Calculated properties

YGaAl2N4 (P-42m); PET-OMAD-S (machine-learned potential) (remark: without LO-TO splitting); top zone-centre optical mode: 684 cm⁻¹
NiBr2 (R-3m), +0.8% biaxial strain in the (0001) plane; CHGNet 0.3.0+D3(BJ) (machine-learned potential) (remark: without LO-TO splitting); top zone-centre optical mode: 142 cm⁻¹
orthorhombic In3GaNAs3 (Pmm2, No. 25); PBEsol (remark: without LO-TO splitting); top zone-centre optical mode: 388 cm⁻¹
GaBAsSb (R3m); PBE (remark: without LO-TO splitting); top zone-centre optical mode: 692 cm⁻¹
titanium nitride, applied [110]–[001] shear of +3.6%; PET-OMAD-S (machine-learned potential) (remark: without LO-TO splitting); top zone-centre optical mode: 538 cm⁻¹
tetragonal Li2BiSbO6 (P4/m, No. 83); MACE-MPA-0 (machine-learned potential) (remark: without LO-TO splitting); top zone-centre optical mode: 754 cm⁻¹
tetragonal ordered KTa0.5Nb0.5O3 (P4/mmm, No. 123), ε_[100] = +3%, uniaxial; PET-OMat-S (machine-learned potential) (remark: without LO-TO splitting); top zone-centre optical mode: 798 cm⁻¹
alpha-lithium oxide, (111) in-plane biaxial strain of +2%; rigid-ion Morse (force field) (remark: without LO-TO splitting); top zone-centre optical mode: 557 cm⁻¹ [measured: unstrained Li2O (antifluorite, Fm-3m): highest zone-centre phonon 520 cm⁻¹ (powder, Raman spectroscopy)]
orthorhombic Mn-Pt-Pd-Fe compound MnPtPd2Fe4 (Pmmm, No. 47); MACE-MPA-0 (machine-learned potential) (remark: without LO-TO splitting); top zone-centre optical mode: 229 cm⁻¹
tetragonal ordered NaTa0.5Nb0.5O3 (P4/m, No. 83); PBE (remark: without LO-TO splitting); top zone-centre optical mode: 865 cm⁻¹
ZnCdSc4O8 (F-43m); MACE-MPA-0 (machine-learned potential) (remark: without LO-TO splitting); top zone-centre optical mode: 622 cm⁻¹
monoclinic ordered In0.5Ga0.5AlO3 (Cm, No. 8); MACE-MPA-0 (machine-learned potential) (remark: without LO-TO splitting); top zone-centre optical mode: 718 cm⁻¹